Experiment gives CsPbBr3 (orthorhombic perovskite, Pnma) an ionisation energy of 5.61 eV (film, UPS). We ran PBEsol+D3 on the (010) surface of orthorhombic CsPbBr3 in Pnma (4.7 Å film) and found that its ionization potential is 6.3 eV.
We ran r2SCAN on an atomically thin sheet of PtPdSe2TeS (remark: doubtful) and found that its ionization potential is 5.5 eV.
We ran PBE0@PBE on a sheet of SnGeSe2 in P21/m (1 layer) and found that its ionization potential is 5.4 eV.
When NaNCO(11-20) in No. 160 (3.5 Å film) is calculated with PBEsol, the ionization potential is 6.6 eV.
We ran PBEsol on the point defect Sb(Bi)⁰ (next to 3 Se and 3 Te) in a sheet of BiSbSeTe2 (20-atom cell) (remark: doubtful) and found that its ionization potential is 5.8 eV.
When an atomically thin sheet of BN in No. 42 (5 layers) is calculated with LDA, the ionization potential is 6.2 eV.
In experiments on LiF (Fm-3m), the ionisation energy is 12 eV (photoemission threshold, Eg + Ea). When rock salt LiF(001) (5.9 Å film) is calculated with LDA, the ionization potential is 8.0 eV.
When PbSiC2(11-20) in No. 156 (5.1 Å film) is calculated with PBE, the ionization potential is 4.6 eV.
We ran r²SCAN+D3(BJ) on an atomically thin sheet of SnGeSe4 in No. 10 (2 layers) and found that its ionization potential is 6.0 eV.
When ilmenite-type LiTaO3(11-20) (7.9 Å film) is calculated with HSE06@PBE, the ionization potential is 8.2 eV.
We ran r2SCAN on Pb4CdSTe4(11-20) in No. 160 (6.6 Å film) and found that its ionization potential is 4.7 eV.
We ran HSE06@PBE on an atomically thin sheet of magnesium lead oxide MgPb3O4 in No. 107 (2 layers) (remark: doubtful) and found that its ionization potential is 5.2 eV.
We ran r2SCAN on the (11-20) surface of indium aluminum oxide InAlO3 in No. 160 (8.2 Å film) and found that its ionization potential is 6.7 eV.
We ran r2SCAN on an atomically thin sheet of tin sulfide SnS2 and found that its ionization potential is 7.1 eV.
We ran SCAN on the (11-20) surface of gallium aluminum phosphide GaAl4P5 in No. 160 (3.9 Å film) and found that its ionization potential is 6.2 eV.
We ran PBE on the (010) surface of cadmium mercury zinc sulfide CdHgZnS3 in No. 8 (8.1 Å film) and found that its ionization potential is 5.9 eV.
We ran PBE+D3 on an atomically thin sheet of In2SeS in No. 8 (2 layers) (remark: doubtful) and found that its ionization potential is 5.6 eV.
When In2SbAs(010) in No. 8 (6.7 Å film) is calculated with PBEsol, the ionization potential is 4.7 eV.
When an atomically thin sheet of cadmium chloride CdCl2 in No. 166 (2 layers) is calculated with rVV10, the ionization potential is 8.1 eV.
When InBAsP(100) in No. 31 (7.4 Å film) is calculated with PBEsol, the ionization potential is 5.2 eV.
We ran LAK on t-ZrO2(100) (9.0 Å film) and found that its ionization potential is 5.4 eV.
We ran PBE on α-quartz GeO2(0001) in No. 152 (5.8 Å film) and found that its ionization potential is 8.2 eV.
We ran rev-vdW-DF2 on an atomically thin sheet of HfSn2S5Se in No. 8 (2 layers) (remark: doubtful) and found that its ionization potential is 6.5 eV.
We ran HSE06@PBE on the (100) surface of indium gallium telluride InGaTe5 in No. 82 (7.9 Å film) and found that its ionization potential is 5.7 eV.